Crystal, Case, lab value, Functional, Ionisation energy [eV]
zinc-blende CdTe(110) surface, d_slab = 9.2 Å, ionisation energy = 5.8 eV ((110) face), PBEsol+D3, 5.34